First-principles data

strontium titanium oxide in #38, at 6 GPa by GW (G0W0 from PBE) -> calculated energy gap 3.4 eV; vs experiment: SrTiO3 (Pm-3m) at ambient pressure: band gap 3.2 eV (298 K)
Ag₈S in #71 by DFT (PBEsol) -> E_form 0.2 eV atom⁻¹
Nb4AlSiC2 in Pm, at 20 GPa by DFT (PBEsol) -> average volume per atom 13 Å³/atom
Nb2AlC MAX phase in P63/mmc by DFT (PBEsol) -> E_form -0.6 eV atom⁻¹
calcium hexaboride in #221, -0.75% uniaxial strain along [001] by r2SCAN meta-GGA -> average volume per atom 10 Å³/atom; vs experiment: unstrained CaB6 (Pm-3m): volume 10.21 Å³/atom (diffraction)
PdFePtNi in #47 by DFT-LDA -> E_form -0.1 eV atom⁻¹
Pt2AgCu5 in Cmmm, +1.5% biaxial strain in the (010) plane by revTPSS (remark: doubtful) -> density of electronic states g(E) within roughly 0.2 eV on either side of the Fermi level 0.365 states/eV per atom
SrCa2F6 in P-3m1 by GW (G0W0 from PBE) -> calculated energy gap 10.3 eV
Zn₂PI in #160, at 0.5 GPa by PET-MAD-S 1.6+D3(BJ) (machine-learned potential) -> average volume per atom 25 Å³/atom
SnGe₃SSe₃ in #25, at 2 GPa by DFT (PBEsol) -> maximum first-shell bond length around selenium 3.006 Å, (V − V0)/V0 -3.585 %
MnSiS₃, free-standing 2D crystal by rev-vdW-DF2 -> magnetic moment per atom 0.5 μB per atom
Sn5C3Ge2 in P3m1 by DFT (PBEsol) -> E_form 0.6 eV atom⁻¹
MoW2N3 in I4/mmm, at 4 GPa by DFT (PBE) -> density of electronic states g(E) within roughly 0.2 eV on either side of the Fermi level 0.308 states/eV per atom
CdZnIn₄O₈ in #216 by DFT (PBE) (remark: doubtful: it includes the strain energy of another functional's geometry) -> E_form -1.5 eV atom⁻¹
alpha-aluminum orthophosphate by DFT (PBEsol) (remark: doubtful: it includes the strain energy of another functional's geometry) -> E_form -2.7 eV atom⁻¹; vs experiment: formation enthalpy -1734 kJ/mol, or -2.995 eV/atom (hexagonal, 298.15 K)
alpha-zirconium by DFT (PBEsol) -> lattice constant a 3.184 Å, c 5.123 Å, mass density 6.737 g cm⁻³, nearest-neighbor distance averaged over all atoms 3.153 Å; vs experiment: a = 3.231, c = 5.148 Å (α (hexagonal), 293 K), density 6.51 g/cm³ (hcp, 293 K)
Pd2Ni2GeSi3 in Pm, +2% biaxial strain in the (001) plane by AM05 -> density of electronic states g(E) within roughly 0.2 eV on either side of the Fermi level 0.289 states/eV per atom, E(ε) − E(0) 6.781 meV/atom, average of the two in-plane principal stresses (tension taken as positive) 4.044 GPa
Fe₂BiAsO₆ in #146, +3% biaxial strain in the (0001) plane by DFT (PBEsol) -> density of electronic states g(E) within roughly 0.2 eV on either side of the Fermi level 0.442 states/eV per atom, near-EF spin polarization -99.16 %, largest atomic spin magnetic moment 3.534 μ_B, average of the two in-plane principal stresses (tension taken as positive) 7.640 GPa
TiWS₃Se in #156, +1.5% biaxial strain in the (0001) plane by GFN1-xTB (tight binding) -> average volume per atom 18 Å³/atom
zirconium oxysulfide in #156 by DFT-LDA -> electron effective mass m* 0.88 m_e
NbWS₃Se in #156, +2% uniaxial strain along [11-20], other dimensions held by PBE+D3(BJ) -> nearest-neighbor distance averaged over all atoms 2.457 Å, shortest Nb nearest-neighbour distance 2.458 Å, maximum first-shell bond length around niobium 2.470 Å
Sr₂OSe in #166, on the lattice of Sr2OTe by DFT (PBE) (remark: without LO-TO splitting) -> highest Γ-point phonon frequency 231 cm^-1
InGaP2 in P3m1, -4.5% biaxial strain in the (0001) plane, other dimensions held by r2SCAN meta-GGA (remark: without LO-TO splitting) -> highest Γ-point phonon frequency 411 cm^-1; vs experiment: unstrained InGaP2 (alloy, F-43m): highest zone-centre phonon 372 cm⁻¹ (infrared transmission)
Ta₄Mo₂RuCo in #166, -2% biaxial strain in the (0001) plane by DFT (PBE) -> magnetic moment per atom 0.1 μB per atom
DyY in #187 by PET-OMat-S (machine-learned potential) -> single-crystal elastic constant C44 20.08 GPa, Poisson's ratio (Voigt–Reuss–Hill average) 0.263, isotropic aggregate VP 3.117 km s⁻¹, transverse elastic wave velocity in the polycrystal 1.767 km s⁻¹, Debye temperature derived from elastic moduli 183.5 K
cubic perovskite KPbBr3 in Pm-3m by DFT (PBEsol) -> average volume per atom 40 Å³/atom
NaMgBO₃ in #15, +0.5% uniaxial strain along [100] by DFT (PBEsol) -> average volume per atom 10 Å³/atom; vs experiment: unstrained NaMgBO3 (C2/c): volume 10.02 Å³/atom (295 K, diffraction)
NaSbTe₂ in #166 by DFT (PBEsol) -> E_form -0.4 eV atom⁻¹
nickel monosilicide in #59, -1.5% uniaxial strain along [100] by LDA (VWN) -> calculated energy gap 0.0 eV; vs experiment: unstrained NiSi (Pnma): band gap 0 eV (metallic, no gap)
corundum-type Mg4Ta2O9 in P-3c1, +1.5% biaxial strain in the (11-20) plane by r2SCAN meta-GGA -> E(ε) − E(0) 4.238 meV/atom, average of the two in-plane principal stresses (tension taken as positive) 4.437 GPa
ZnCrNiO₄ in #74 by r2SCAN meta-GGA -> calculated band gap on the k-point mesh, which may exceed the true gap (0 if below 0.1 eV) 0.00 eV
NiPt in #3, -0.8% uniaxial strain along [001] by MEAM (force field) -> average volume per atom 13 Å³/atom